First-principles data

Calculations on antifluorite K2PtCl6 with HSEsol yield a theoretical min. direct gap of 3.23 eV, a theoretical electronic band gap Eg with SOC included of 3.10 eV, a density of 3.50 g cm⁻³ and a decomposition energy (negative if stable) of -142 meV per atom. As measured, it has a density of 3.499 g/cm³ (cubic, 297 K). With DFT-r2SCAN, we obtain for Cs2KSb (F-43m) a theoretical min. direct gap of 1.59 eV. Calculations on SnI4 (P-43m) with DFT-HSE06 yield a theoretical min. direct gap of 1.69 eV. In the lab, SnI4 (Pa-3) shows an optical gap of 2.6 eV (film, UV-vis absorption). With DFT-r2SCAN, we obtain for KH4Cl5 (I41/a) a theoretical min. direct gap of 6.50 eV.